Computed values

tetragonal Hf2Cu2GeSiSb2 [P-4m2]; DFT (PBEsol); elastic stiffness coefficient c33 127.9 GPa; elastic stiffness coefficient c44 53.83 GPa; ν (Hill average) 0.306; longitudinal acoustic velocity (polycrystalline average) 4.360 km/s; transverse elastic wave velocity in the polycrystal 2.303 km/s; Debye temperature derived from elastic moduli 293.9 K
rhombohedral Sn3AsO4F3 [R3]; DFT-LDA (remark: doubtful: it includes the strain energy of another functional's geometry); E_form -1.9 eV/atom
tetragonal RhIn3 [P42/mnm], at 2 GPa; DFT (PBEsol); volume per atom 21 Å³/atom
trigonal Fe2Rh3Ge [P-3m1]; MS1; calculated band gap 0.0 eV
monoclinic MgSn2Cl6 [C2/m]; HSE06 hybrid DFT; average electron effective mass 0.61 m₀
trigonal CsHgTlCl6 [P312]; mBJ; calculated band gap 3.3 eV
NaBaHgSb [F-43m]; HSE06 hybrid DFT; E_form -0.7 eV/atom
orthorhombic AgCuCoSn [Pmmm], under +4.5% shear between [010] and [100]; PBEsol+SOC; electronic density of states near the Fermi level (within about 0.2 eV) 0.642 states/eV per atom; ⟨vF⟩ 3.604 10⁵ m/s; energy relative to the unstrained structure 8.450 meV per atom; shearing stress (τ) 4.192 GPa
Ce2GeCl2 [P-3m1]; DFT-LDA; magnetic moment 0.4 μB/atom
monoclinic K5Br4I [C2/m]; HSE06 hybrid DFT; calculated minimum direct band gap 4.964 eV
trigonal RbKHgSb [P-3m1]; DFT-LDA (remark: doubtful: it includes the strain energy of another functional's geometry); structural energy difference relative to the P-6m2 form -4.45 meV per atom
CrO [P-62m]; r2SCAN meta-GGA (remark: not the ground state); calculated band gap 0.0 eV
tetragonal CrN (chromium nitride) [I4/mmm], uniaxial [100] strain of -3%; DFT (PBEsol); electronic density of states near the Fermi level (within about 0.4 eV) 0.730 states/eV per atom; maximum spin magnetic moment on a single atom 2.067 μ_B; energy relative to the unstrained structure 7.802 meV per atom; uniaxial tensile stress (negative in compression) -9.080 GPa [measured: unstrained CrN (phase not stated): ordered moment = 2.4 μB (for Cr, 77 K)]
orthorhombic NiSeO4 (nickel selenate) [Cmcm]; CHGNet 0.3.0 (machine-learned potential) (remark: not the ground state); volume per atom 12 Å³/atom [measured: volume = 11.58 Å³/atom (diffraction)]
tetragonal Mn5Co3PtNi [P4mm]; MACE-MPA-0 (machine-learned potential); elastic stiffness coefficient c44 130.3 GPa; ν (Hill average) 0.295; longitudinal acoustic velocity (polycrystalline average) 5.561 km/s; transverse elastic wave velocity in the polycrystal 2.996 km/s; Debye temperature derived from elastic moduli 426.6 K
LaTiNO2 [Pmma]; r2SCAN meta-GGA (remark: doubtful: two programs disagree under PBEsol); average electron effective mass 0.50 m₀